DFT results

orthorhombic TiVGe2 (Pmmm); PET-MAD-S 1.6 (machine-learned potential) (remark: without LO-TO splitting); highest phonon wavenumber at q = 0 (without LO–TO splitting) 357 cm⁻¹
Sc2Ga2As3N (I4/mmm); MACE-MPA-0 (machine-learned potential) (remark: without LO-TO splitting); highest phonon wavenumber at q = 0 (without LO–TO splitting) 503 cm⁻¹
tetragonal ordered Hg0.5Zn0.5Te (P-4m2), uniaxial [110] strain of -2.25%; GGA-PBEsol (remark: without LO-TO splitting); highest phonon wavenumber at q = 0 (without LO–TO splitting) 177 cm⁻¹
Cd5S2Se2Te (I-4m2), -1.5% uniaxial strain along [001]; GGA-PBEsol (remark: without LO-TO splitting); highest phonon wavenumber at q = 0 (without LO–TO splitting) 266 cm⁻¹
rutile SnO2 (P42/mnm), -0.75% biaxial strain parallel to (110); PET-MAD-S 1.6+D3(BJ) (machine-learned potential) (remark: without LO-TO splitting); highest phonon wavenumber at q = 0 (without LO–TO splitting) 784 cm⁻¹ [experiment: unstrained SnO2 (rutile, P42/mnm): highest zone-centre phonon = 782 cm⁻¹ (single crystal, B2g)]
orthorhombic ordered PtGe0.5Si0.5 (Pmc21); PET-MAD-S 1.6 (machine-learned potential) (remark: without LO-TO splitting); highest phonon wavenumber at q = 0 (without LO–TO splitting) 360 cm⁻¹
cubic Cs2SBrF6 (Fm-3m); PET-MAD-S 1.6 (machine-learned potential) (remark: without LO-TO splitting); highest phonon wavenumber at q = 0 (without LO–TO splitting) 610 cm⁻¹
rhombohedral SiC (R-3m), uniaxial [11-20] strain of +0.8%; AM05 (remark: without LO-TO splitting); highest phonon wavenumber at q = 0 (without LO–TO splitting) 935 cm⁻¹ [experiment: unstrained SiC (3C (zinc blende), F-43m): highest zone-centre phonon = 797.5 cm⁻¹ (292 K, FTIR reflectance)]
PbSn (Pmma); GGA-PBEsol (remark: without LO-TO splitting); highest phonon wavenumber at q = 0 (without LO–TO splitting) 167 cm⁻¹
cubic MgTlH3 (Pm-3m); GGA-PBE (remark: without LO-TO splitting); highest phonon wavenumber at q = 0 (without LO–TO splitting) 1101 cm⁻¹
tetragonal ordered Si0.5Ge0.25Sn0.25 (P-4m2), -2% biaxial strain parallel to (001); GGA-PBEsol (remark: without LO-TO splitting); highest phonon wavenumber at q = 0 (without LO–TO splitting) 385 cm⁻¹
hexagonal LaH2F (P6/mmm), uniaxial [11-20] strain of +1.6%; GGA-PBEsol (remark: without LO-TO splitting); highest phonon wavenumber at q = 0 (without LO–TO splitting) 1116 cm⁻¹